Calculations on CuZn2GaTe4 (I-42m) (+0.8% biaxial strain in the (100) plane) with HSE yield a calculated smallest direct gap of 1.636 eV, an energy relative to the unstrained cell of 0.785 meV/atom and a mean in-plane stress, positive in tension of 0.545 GPa.
As measured, unstrained Li2GeO3 (Cmc21) has an optical gap of 6.0 eV. With HSE, we obtain for Li₂GeO₃ (Cmc2₁) (same cell size and shape as Li₂SiO₃) a calculated smallest direct gap of 5.865 eV.
With DD-RSH-CAM, we obtain for LiSb3O4Cl2 (Amm2) a calculated smallest direct gap of 4.038 eV.
With GGA-PBEsol, we obtain for K₂CdSnS₄ (I4̄2m) (biaxial ε_∥ = +0.5%, (110) plane) a calculated smallest direct gap of 2.141 eV.
In the lab, In0.5Ga0.5N (alloy, wurtzite, P63mc) shows a band gap of 1.75 eV (film, 295 K, optical absorption). Calculations on ordered In₀.₅Ga₀.₅N (R3m) with HSE yield a calculated smallest direct gap of 1.183 eV.
With DD-PBE0, we obtain for TlNaS (P4/nmm) a calculated smallest direct gap of 1.972 eV.
Calculations on S (Cmcm) (at a pressure of 8 GPa) with HSE06+D3 yield a calculated smallest direct gap of 1.419 eV.
Calculations on KNbF6 (Fm-3m) with DD-r²SCANH yield a calculated smallest direct gap of 12.65 eV.
With HSE, we obtain for LuBiO4 (P2/c) a calculated smallest direct gap of 2.079 eV and a hole mass (harmonic mean over directions) of 1.973 m_e.
With r²SCAN+D3(BJ), we obtain for Mg₃Zn₃HfO₈ (C2/m) a calculated smallest direct gap of 2.790 eV.
Calculations on Sc₂InGaO₆ (P3̄m1) (at a pressure of 1.5 GPa) with DD-r²SCANH yield a calculated smallest direct gap of 4.800 eV.
With evGW@r²SCAN, we obtain for Cd₂SnO₄ (Pbam) (biaxial ε_∥ = +1.2%, (100) plane) a calculated smallest direct gap of 1.933 eV.
When In3Al2P5 (alloy, P63mc) is measured, the band gap is 2.23 eV (nanostructure, 300 K, photoluminescence). Calculations on In3Al2P5 (I-4m2) with HSE yield a calculated smallest direct gap of 2.027 eV.
Calculations on ScSbO4 (P21/c) with LDA yield a calculated smallest direct gap of 2.247 eV.
Experimentally, SiC (3C, F-43m) has a smallest direct gap of 6.0 eV (298 K). Calculations on 4H-SiC (P6₃mc) with LDA yield a calculated smallest direct gap of 3.317 eV.
Calculations on MgCu₂SiSTe₃ (Cm) with DD-r²SCANH yield a calculated smallest direct gap of 1.927 eV.
Calculations on NaC (Immm) with HSE yield a calculated smallest direct gap of 4.838 eV.
Calculations on Cs₂TaSCl₅ (I4mm) with DD-RSH-CAM yield a calculated smallest direct gap of 5.144 eV.
With sX-LDA, we obtain for In₂S₂Se (I4₁md) a calculated smallest direct gap of 2.234 eV.
Calculations on ordered Mg₀.₅Zn₀.₅S (I4̄2d) (+3% strain applied along the [110] axis) with vdW-DF-cx yield a calculated smallest direct gap of 2.650 eV.
Calculations on ZnSnF₆ (P312) with PBEsol+D3(BJ) yield a calculated smallest direct gap of 3.965 eV.
Calculations on HfOSe (P4/nmm) with GGA-PBEsol yield a calculated smallest direct gap of 0.703 eV.
Calculations on CdInPS (R3m) with PBE0 yield a calculated smallest direct gap of 2.095 eV.
Calculations on LiYPdPb (F4̄3m) with GW (G0W0 from r²SCAN) yield a calculated smallest direct gap of 0.966 eV.
With LDA, we obtain for ScAlPAs (R3m) (+1% biaxial (112̄0) strain at constant perpendicular cell length) a calculated smallest direct gap of 1.369 eV.
With WC, we obtain for LiMgH₃ (R3c) a calculated smallest direct gap of 4.167 eV.
When unstrained BaSiN2 (Cmce) is measured, the optical gap is 4.1 eV (roughly, at an unstated temperature). With SCAN, we obtain for BaSiN₂ (I4̄2d) (biaxial ε_∥ = +2.4%, (110) plane) a calculated smallest direct gap of 3.050 eV.
With GGA-PBEsol, we obtain for ordered MgS₀.₅Te₀.₅ (P3m1) (at a pressure of 1 GPa) a calculated smallest direct gap of 1.480 eV.
With PBEsol+D3(BJ), we obtain for C₂F₄ (P2₁/c) (at a pressure of 4 GPa) a calculated smallest direct gap of 5.053 eV.
With GGA-PBEsol, we obtain for GeTi₃O₈ (P2/m) a calculated smallest direct gap of 1.573 eV.
Experimentally, unstrained La3TaO7 (orthorhombic weberite, Cmcm) has a band gap of 4.6 eV. With evGW0@r²SCAN, we obtain for weberite-type La₃TaO₇ (+1% [100] uniaxial strain, lateral dimensions fixed) a calculated smallest direct gap of 5.757 eV.
Calculations on SrAg₂GeS₂Se₂ (C2) with DD-RSH-CAM yield a calculated smallest direct gap of 1.679 eV.